Simulation summary

vdW-DF3-opt2 gives PbAlO(BO3) in Pnma an effective isotropic shear modulus μ of 50.6 GPa, an orientation-averaged Young's modulus of 127 GPa, an isotropic Poisson's ratio of 0.253, a C11 of 87.4 GPa, a C12 of 35.7 GPa and a C13 of 88.4 GPa.

When BP (F-43m) is measured, the volume is 11.68 Å³/atom (diffraction). BEEF-vdW predicts that zinc-blende boron monophosphide has an average volume per atom of 11.8 Å³ per atom.

rev-vdW-DF2 gives hP12-tungsten diboride a heat of formation of -0.33 eV per atom.

PBE+D3 predicts that Na2In2GeSe6 in Cc has a unit-cell parameter a of 12.758 Å, a unit-cell parameter b of 8.004 Å, a lattice parameter c of 12.794 Å and a crystallographic angle β of 109.30 °.

HSE06 with spin-orbit coupling predicts that lithium zinc germanide (Li2ZnGe) in F-43m (structure relaxed at the r²SCAN level) has a calculated E_g of 0.29 eV.

hybrid DFT (HSE06) gives alpha-Sb5O7I a unit-cell parameter a of 7.000 Å, a unit-cell parameter b of 13.308 Å, a lattice parameter c of 13.770 Å and a crystallographic angle β of 122.20 °.

When Mn2Sb (P4/nmm) is measured, the volume is 18.17 Å³/atom (diffraction). AM05 predicts that tetragonal dimanganese antimonide in P4/nmm has an average volume per atom of 14.9 Å³ per atom.

LAK predicts that orthorhombic silicon(IV) sulfide has a calculated E_g of 3.35 eV.

In experiments on NaF (Fm-3m), the longitudinal speed of sound is 5.66 km/s (cubic, single crystal, 298 K), the transverse speed of sound is 3.33 km/s (cubic, single crystal, 298 K) and the Debye temperature is 492 K (NaCl structure, 298 K, from elastic constants). DFT-PBEsol gives rock-salt sodium fluoride a v_L of 5.69 km s⁻¹, a shear wave velocity of 3.36 km s⁻¹ and a Debye temperature of 477 K.

In the lab, ZrSi (Pnma) shows a = 6.993, b = 3.784, c = 5.3 Å (powder, Debye-Scherrer XRD, on the paper's own axes). HSEsol gives alpha-zirconium monosilicide a unit-cell parameter a of 6.931 Å, a unit-cell parameter b of 3.769 Å and a lattice parameter c of 5.263 Å.

Experimentally, Nd2Te3 (phase not stated) has a band gap of 0.8 eV. r²SCAN+D3 predicts that Nd2Te3 (dineodymium tritelluride) in Pnma (remark: 4f levels left out) has a calculated E_g of 0.16 eV.

Experiment gives RhGa (Pm-3m) a = 3.003 Å (diffraction). DFT-PBEsol gives B2 RhGa in Pm-3m a unit-cell parameter a of 2.996 Å.

As measured, Ti5Si3 (P63/mcm) has a bulk modulus of 140 GPa (single crystal, Hill average of elastic constants measured by resonance). BLYP gives Ti5Si3 (pentatitanium trisilicide) in P63/mcm a bulk modulus of 124 GPa.

PBE0 predicts that NiWO4 (nickel tungsten oxide) in P2/c (remark: the highest polar mode's) has a TO phonon frequency at Γ of 884 cm^-1.

Experimentally, KCl (Fm-3m) has a band gap of 8.5 eV. r²SCAN0 gives rock-salt muriate of potash in Fm-3m a calculated E_g of 7.57 eV.

Experimentally, Be4B (P4/nmm) has a formation enthalpy of -18.8 kcal/mol (298 K). HSEsol gives Be4B in P4/nmm a heat of formation of -0.01 eV per atom.